Simulation summary

Cd3In3Bi3SeS2 (#8)
functional: PET-OMat-S (machine-learned potential)
E_form: -0.23 eV/atom

BaAs (#187), in the BaSb lattice
functional: DFT (r2SCAN)
average nearest-neighbor distance: 3.116 Å
mean radius of the first coordination shell around the arsenic site: 2.639 Å

CdHgVO4 (#8)
functional: optB88-vdW
remark: doubtful: it includes the strain energy of another functional's geometry
E_form: -1.55 eV/atom

Ba2Au4ZnGaIn2 (#21)
functional: DFT (r2SCAN)
remark: doubtful: the k-mesh, or the interpolation on it, may be too coarse
lattice parameter a: 6.448 Å
c-axis lattice parameter: 6.518 Å

Ba2LaVO6 (Fm-3m)
functional: hybrid DFT (HSE06)
E_form: -2.95 eV/atom

MgPd2Cu (#225)
functional: DFT (r2SCAN)
electron-phonon resistivity at 300 K: 3.3 uOhm cm

stannite Cu2ZnGeS4 (I-42m), +2.4% uniaxial strain along [001], other dimensions held
functional: HISS
lowest q = 0 optical phonon frequency ν_opt (minus sign if imaginary): 86.55 cm-1

CuAgCdGeS2Te2 (C2)
functional: DFT (PBEsol)
Voigt–Reuss–Hill shear modulus: 18.37 GPa
E_Hill: 49.78 GPa
ν_VRH: 0.355
polycrystalline P-wave velocity: 3.804 km s⁻¹
aggregate shear-wave velocity VS: 1.803 km s⁻¹
elastic-constant Debye temperature TD: 207.0 K

AgAuSn2 (#123), in the AgInSn2 lattice
functional: WC
remark: doubtful
mean carrier speed at the Fermi energy: 8.055 10⁵ m/s

Sr2CaRuO6 (#87)
functional: mBEEF
E_form: -2.41 eV/atom

Rb3KCu4O4 (#44)
functional: r2SCAN+D4
E_form: -1.03 eV/atom

strontium orthoplumbate (Sr2PbO4) (#11)
functional: revPBE0
lowest q = 0 optical phonon frequency ν_opt (minus sign if imaginary): -57.48 cm-1

Cd2ScPd2 (#12)
functional: hybrid DFT (HSE06)
theoretical Eg: 0.00 eV

MgTiAuCu (#216)
functional: DFT (r2SCAN)
cell volume per atom: 15.8 Å3/atom

CAS2 (CaAl2Si2O8) (#147)
functional: DFT (r2SCAN)
cell volume per atom: 12.8 Å3/atom
measured: CaAl2Si2O8 (P-1): volume = 12.87 Å³/atom (diffraction)

KBa2BiO5 (Immm)
functional: HLE17
CBM effective mass: 1.19 m_0

SrCuYS3 (#63)
functional: DFT (PBEsol)
CBM effective mass: 0.69 m_0

TiSn3S6Se2 (#166)
functional: DFT (r2SCAN)
theoretical Eg: 0.57 eV

La2Fe2Al2C (#12)
functional: DFT (r2SCAN)
lowest q = 0 optical phonon frequency ν_opt (minus sign if imaginary): 104.1 cm-1

TlTeS (#1), +2.25% (001) biaxial strain
functional: WC
strain energy per atom: 1.876 meV per atom
average in-plane normal stress (+ tensile, − compressive): 0.490 GPa

SiSn (#156), +1.2% (10-10) biaxial strain
functional: SevenNet-0 (machine-learned potential)
cell volume per atom: 27.3 Å3/atom

Ca3MgSe4 (#44)
functional: MACE-MPA-0 (machine-learned potential)
elastic-constant Debye temperature TD: 229.2 K

Nb5Cr (#65)
functional: OFR2
DOS near EF (about ±0.2 eV): 1.259 states/eV per atom

Ti3ReNi2 (#123), uniaxial strain ε = +3% along [100]
functional: DFT (r2SCAN)
c-axis lattice parameter: 8.658 Å
ρ_calc: 8.787 g/cm³
average nearest-neighbor distance: 2.622 Å
minimum first-shell distance around Ni: 2.591 Å
maximum distance from Ni to its first-shell neighbors: 3.183 Å
average strain perpendicular to the loading direction: -1.039 %

chalcopyrite silver aluminum selenide (#122)
functional: DFT (PBEsol)
remark: doubtful
εs: 9.5

Zr2NbIn (#123)
functional: MACE-MPA-0 (machine-learned potential)
C44: 59.93 GPa
ν_VRH: 0.331
polycrystalline P-wave velocity: 4.495 km s⁻¹
aggregate shear-wave velocity VS: 2.259 km s⁻¹
elastic-constant Debye temperature TD: 271.4 K

Li5PS (P4/mmm), -0.8% uniaxial strain along [001]
functional: DFT (LDA)
theoretical min. direct gap: 1.975 eV

InGa2Al (Pmmm)
functional: DFT (PBEsol)
ν_VRH: 0.416
polycrystalline P-wave velocity: 3.383 km s⁻¹
aggregate shear-wave velocity VS: 1.284 km s⁻¹
elastic-constant Debye temperature TD: 160.9 K

Ba5Ga (#123)
functional: HSE12s
cell volume per atom: 55.9 Å3/atom

Hg2AlBiO6 (#146)
functional: DFT (PBEsol)
bulk elastic modulus: 118 GPa

Mn4Pd3Cu (#123)
functional: DFT (PBEsol)
remark: not the ground state
bulk elastic modulus: 145 GPa

RbK4CuO2Se (P4/mmm)
functional: DFT (PBEsol)
remark: doubtful
mean high-frequency relative permittivity: 3.347
long-wavelength index of refraction (isotropic average): 1.829